Calculated properties

Formula, Space group, System, experimental value, Method, Remark, Result
Pt3Cu16Au2Zn3, "C2, No. 5", long dopant–dopant distance, -, r²SCAN-L, doubtful: it includes the strain energy of another functional's geometry, defect pairing energy (negative when pairing is favourable) -0.068 eV
ZrSiS, "P4/nmm, No. 129", "Zn replacing Si (Zn_{Si}), on 1 of 8 sublattice sites", -, LDA, doubtful: it includes the strain energy of another functional's geometry, substitution energy 0.78 eV
Rb2AgBr3, Pnma, "neutral Ag vacancy, 48-atom cell", -, HSE06, "doubtful: the run may have ended in a false, metastable or unconverged electronic or spin state", computed width of the largest electronic gap close to E_F 3.975 eV; computed ε(lowest unoccupied) − ε(highest occupied) 0.000 eV; net spin magnetisation per cell 0.275 Bohr magnetons; largest atomic spin magnetic moment 0.102 Bohr magnetons
Na2ThAg2Se4, C2/m, "(001) surface, 20.8 Å film", -, vdW-DF2, doubtful: it includes the strain energy of another functional's geometry, specific surface energy 0.27 J m-2
orthorhombic LaScO3, "Pnma, No. 62", "Cd replacing Sc (Cd_{Sc}), on 1 of 8 sublattice sites", undoped LaScO3 (Pnma): band gap 6.0 eV (onset of optical conductivity), HSE06, doubtful: the cell isn't fully relaxed, computed width of the largest electronic gap close to E_F 4.542 eV; computed ε(lowest unoccupied) − ε(highest occupied) 0.459 eV; net spin magnetisation per cell 1 Bohr magnetons; largest atomic spin magnetic moment 0.234 Bohr magnetons
Mg2Al2Se3Te2, P-3m1, "neutral Te vacancy, 63-atom cell", -, optB88-vdW, -, computed width of the largest electronic gap close to E_F 1.164 eV; computed ε(lowest unoccupied) − ε(highest occupied) 1.164 eV
La2Pd4GeAs3, "P-4m2, No. 115", "neutral missing Pd atom (V_{Pd}) (site 3 of 3), 30-atom cell, chemical potentials of the pure elements", -, N12, doubtful: it includes the strain energy of another functional's geometry, ΔE_f 1.72 eV
K2MgH4, I4/mmm, "(001) surface, 13.4 Å film", -, optB88-vdW, "doubtful: the pseudopotential, basis or grid may have caused an error", computed minimum vertical band gap 3.991 eV
Co8Pt, "I4/mmm, No. 139", "neutral H in an interstitial position (H_{i}), platinum-rich, 27 atoms/cell", -, HSE06, doubtful: it includes the strain energy of another functional's geometry, ΔE_f -0.18 eV
NiTi, "Pnma, No. 62", "Nb replacing Ti (Nb_{Ti}), on 1 of 16 sublattice sites", -, HSE06, doubtful: it includes the strain energy of another functional's geometry, substitution energy 0.76 eV
ZrPtGa, "P-62c, No. 190", "Hf replacing Zr (Hf_{Zr}), on 1 of 12 sublattice sites", -, PBEsol, -, substitution energy 0.10 eV
YAu3, "Pmmn, No. 59", "(001) surface, 15.3 Å thin film", -, PBEsol, -, work function φ 3.70 eV
Sc2FeRuCo4C2, "I4/mmm, No. 139", -, -, PBEsol, -, ΔH_f -0.34 eV per atom
VSn2Se6, "C2/m, No. 12", "two-dimensional structure, number of layers: 1", -, BEEF-vdW, doubtful: it includes the strain energy of another functional's geometry, ΔH_f -0.31 eV per atom
Ca4PbTe5, "I4/mmm, No. 139", "(100) surface, 9.0 Å thin film", -, vdW-DF2, doubtful: it includes the strain energy of another functional's geometry, specific surface energy 0.53 J m-2
ScTi2Al4, "I4/mmm, No. 139", -, -, LAK, -, DOS near E_F (about ±0.4 eV) 0.781 states/eV per atom